{"formula": "3C-silicon carbide", "sg": "F-43m", "xc": "HSE", "calculated band gap [eV]": 2.25, "experimental value": "band gap 2.3 eV"}